CuC10N2H8I2Cl2 (P-1): calculated and measured properties

Volume: calculated: rVV10 13.38 Å³/atom; r2SCAN+rVV10 13.23 Å³/atom; r2SCAN+D3(BJ)-ATM 13.53 Å³/atom; r2SCAN+D3(BJ) 13.39 Å³/atom | experiment: 13.66 Å³/atom (120 K, diffraction)